WNb4 in C2/m by r²SCAN → volume per atom 17 Å^3/atom
TiCu2Al in P4/mmm by PET-OMat-S (machine-learned potential) → volume per atom 14 Å^3/atom [observed: TiCu2Al (Fm-3m): volume 13.66 Å³/atom (diffraction)]
ZrSnPtS6 in P3m1, +0.5% biaxial strain parallel to (0001) by r2SCAN+D3(BJ) → volume per atom 21 Å^3/atom
β-tellurium dioxide in Pbca, uniaxial strain ∥ [001]: -1.6% by r2SCAN+D3(BJ) → volume per atom 15 Å^3/atom [observed: unstrained TeO2 (Pbca): volume 15.36 Å³/atom (diffraction)]
Cd6S2Se3Te in Cm, -1.6% biaxial strain parallel to (001) by HSE → volume per atom 28 Å^3/atom
InPd6Te in P4/mmm, uniaxial strain ∥ [110]: +1% by HSE → volume per atom 16 Å^3/atom
KYFeCl6 in P312 by PET-OMat-S (machine-learned potential) → volume per atom 30 Å^3/atom
half-Heusler ErNiSb, -1% biaxial strain parallel to (110) by GGA-PBEsol → volume per atom 20 Å^3/atom [observed: unstrained ErNiSb (F-43m): volume 20.55 Å³/atom (diffraction)]
L12 PdCu3 in Pm-3m by PET-OMAD-S (machine-learned potential) → volume per atom 12 Å^3/atom [observed: volume 12.56 Å³/atom (diffraction)]
Au4Cu3Zn in I4/mmm by HSE → volume per atom 15 Å^3/atom
Zr3TiSe4 in Fdd2, -1.6% biaxial strain parallel to (100) by PET-OMAD-S (machine-learned potential) → volume per atom 18 Å^3/atom
LiS in P63/mmc by MS1 → volume per atom 16 Å^3/atom
RuIrO4 in Cmmm, +2% uniaxial strain along [010] by rSCAN → volume per atom 11 Å^3/atom
Mn4SiC2As in P-6m2 by HSEsol (remark: not the ground state; doubtful) → volume per atom 12 Å^3/atom
Cs2Hg2Te3 in C2/m by PET-OMAD-S (machine-learned potential) (remark: doubtful: it relaxed to a cell whose proportions differ from the given one's by over 8%) → volume per atom 41 Å^3/atom
BaPdRhGe2 in F222, at 0.5 GPa by r²SCAN → volume per atom 22 Å^3/atom
In3BAs4 in R-3m, at 6 GPa by SOGGA → volume per atom 18 Å^3/atom
CrPt2Cd in P4/mmm by PET-OMat-S (machine-learned potential) → volume per atom 16 Å^3/atom
Mg3Pt2In2 in R-3m by HSE → volume per atom 19 Å^3/atom
Ti2FeIr2PdZnGa in I212121 by r²SCAN → volume per atom 14 Å^3/atom
La3Mn2N3P2 in I4/mmm by HISS → volume per atom 16 Å^3/atom
CoNi2Cd in P4/mmm by GGA-PBEsol → volume per atom 12 Å^3/atom
BaLa2Nb2O9 in I4/mmm, uniaxial strain ∥ [100]: -0.5% by r²SCAN → volume per atom 14 Å^3/atom
Zr2SnSiO8 in Imm2 by GGA-PBEsol → volume per atom 11 Å^3/atom
TaMnNi2 in I4/mmm by PET-OMat-S (machine-learned potential) → volume per atom 13 Å^3/atom
Zr4NiCu in I422 by r²SCAN → volume per atom 19 Å^3/atom
Ti4ZnCd in Pmmn by MACE-MPA-0 (machine-learned potential) → volume per atom 17 Å^3/atom
BaSrPb2S4 in P2/m by LDA → volume per atom 27 Å^3/atom
Sn4Si9C in Cm, uniaxial strain ∥ [001]: -1.6% by PET-MAD-S 1.6 (machine-learned potential) → volume per atom 21 Å^3/atom
La3In4Ge2 in C2/m, +1.5% biaxial strain parallel to (001) by HSE → volume per atom 28 Å^3/atom
NaCaScF6 in P3 by GGA-PBEsol → volume per atom 11 Å^3/atom
Pb4GeSi7 in P3m1, at 2 GPa by r²SCAN (remark: doubtful: the cell's symmetry or starting geometry may have kept it from a lower structure) → volume per atom 25 Å^3/atom